Calculated properties

| Compound | Space group | System | Functional | Remark | Result | lab value |
|---|---|---|---|---|---|---|
| BiO₆Pb₂Ta | #123 | P = 12 GPa | revTPSS | - | mean density of states in a window of roughly ±0.2 eV centred on E_F 0.203 states/eV per atom | - |
| LuS | #216 | - | revPBE | - | mean density of states in a window of roughly ±0.2 eV centred on E_F 0.468 states/eV per atom; mean Fermi speed 6.102 10⁵ m/s | - |
| HoBi | Fm-3m | +4.5% shear strain between [110] and [001] | DFT-PBEsol | - | mean density of states in a window of roughly ±0.2 eV centred on E_F 2.064 states/eV per atom; mean Fermi speed 1.422 10⁵ m/s; spin polarization around the Fermi energy -80.73 %; highest spin magnetic moment among all atomic sites 3.621 μB; strain energy per atom -15.27 meV/atom; τ_shear 0.097 GPa | unstrained HoBi (tetragonally distorted rock-salt, antiferromagnetic, Fm-3m): ordered moment 10.3 μB (single crystal, for Ho, single-crystal neutron diffraction refinement) |
| rock-salt CSi | - | - | DFT-PBEsol | - | mean density of states in a window of roughly ±0.2 eV centred on E_F 0.154 states/eV per atom; mean Fermi speed 5.154 10⁵ m/s; energy per atom referenced to the R3m structure 657.9 meV/atom | - |
| α-Ti | P63/mmc | +1.5% uniaxial strain along [0001] | DFT-PBE | - | mean density of states in a window of roughly ±0.2 eV centred on E_F 1.119 states/eV per atom; mean Fermi speed 2.647 10⁵ m/s; strain energy per atom 1.764 meV/atom; uniaxial stress (+ tensile, − compressive) 2.210 GPa | - |
| W | - | - | WC | - | mean density of states in a window of roughly ±0.2 eV centred on E_F 0.456 states/eV per atom; mean Fermi speed 8.261 10⁵ m/s | - |
| ZrTiTa2Si2 | Amm2 | - | DFT-PBE | - | mean density of states in a window of roughly ±0.2 eV centred on E_F 0.864 states/eV per atom | - |
| AgCu2Sn | Amm2 | +1.5% biaxial strain in the (100) plane | MS2 | - | mean density of states in a window of roughly ±0.2 eV centred on E_F 0.254 states/eV per atom | - |
| FeSbTe₄ | #10 | sheared by +5.4% between the [010] and [001] axes | DFT-PBE | - | mean density of states in a window of roughly ±0.2 eV centred on E_F 0.576 states/eV per atom | - |
| Cd₂InP | #63 | - | r2SCAN+rVV10 | - | mean density of states in a window of roughly ±0.2 eV centred on E_F 0.222 states/eV per atom | - |
| NbWO5 | I4mm | - | vdW-DF | - | mean density of states in a window of roughly ±0.2 eV centred on E_F 0.293 states/eV per atom | - |
| AlGaIn₂Se₆ | #146 | - | PBEsol+D3 | doubtful | mean density of states in a window of roughly ±0.2 eV centred on E_F 0.013 states/eV per atom | - |
| FPbSbSn | #38 | - | SCAN | - | mean density of states in a window of roughly ±0.2 eV centred on E_F 0.377 states/eV per atom; mean Fermi speed 6.671 10⁵ m/s | - |
| Fe4CoPt5 | P4/mmm | - | DFT-PBEsol | - | mean density of states in a window of roughly ±0.2 eV centred on E_F 0.744 states/eV per atom; spin polarization around the Fermi energy -42.42 %; highest spin magnetic moment among all atomic sites 2.878 μB | - |
| Nb₃P₄Ta | #47 | - | WC | - | mean density of states in a window of roughly ±0.2 eV centred on E_F 0.693 states/eV per atom | - |
| Ge₂NiPt | #26 | under biaxial strain of +3.6% in the (001) plane, other dimensions fixed | DFT-PBE | - | mean density of states in a window of roughly ±0.2 eV centred on E_F 0.351 states/eV per atom; average of the two in-plane principal stresses (tension taken as positive) 8.202 GPa | - |
| NiPtS₂ | #47 | - | DFT-PBE | - | mean density of states in a window of roughly ±0.2 eV centred on E_F 0.157 states/eV per atom | - |
| MoN₂Zr | #166 | +4.5% axial strain in the [11̄00] direction | DFT-PBE | - | mean density of states in a window of roughly ±0.2 eV centred on E_F 0.629 states/eV per atom; mean Fermi speed 3.699 10⁵ m/s; strain energy per atom 13.60 meV/atom; uniaxial stress (+ tensile, − compressive) 7.371 GPa | - |
| AgCo₂Rh | #156 | - | DFT (r2SCAN) | - | mean density of states in a window of roughly ±0.2 eV centred on E_F 0.713 states/eV per atom; mean Fermi speed 4.005 10⁵ m/s; spin polarization around the Fermi energy -50.94 %; highest spin magnetic moment among all atomic sites 2.046 μB | - |
| Ni3Si2 | P-6m2 | - | AM05 | - | mean density of states in a window of roughly ±0.2 eV centred on E_F 0.424 states/eV per atom | - |
| Hg₃S₄Sn | #123 | - | PW91 | - | mean density of states in a window of roughly ±0.2 eV centred on E_F 0.258 states/eV per atom | - |
| MoNb | #221 | - | MS2 | - | mean density of states in a window of roughly ±0.2 eV centred on E_F 0.585 states/eV per atom; mean Fermi speed 8.370 10⁵ m/s | - |
| CuGaS2 | P4/mmm | -2.4% uniaxial strain along [001] | DFT (LDA) | - | mean density of states in a window of roughly ±0.2 eV centred on E_F 0.343 states/eV per atom; mean Fermi speed 7.340 10⁵ m/s; strain energy per atom 6.067 meV/atom; uniaxial stress (+ tensile, − compressive) -5.621 GPa | - |
| NiAs-type CuSn | #194 | +1% uniaxial deformation along [0001], cell otherwise fixed | DFT (r2SCAN) | - | mean density of states in a window of roughly ±0.2 eV centred on E_F 0.306 states/eV per atom; mean Fermi speed 11.60 10⁵ m/s; strain energy per atom 1.044 meV/atom; uniaxial stress (+ tensile, − compressive) 1.710 GPa | - |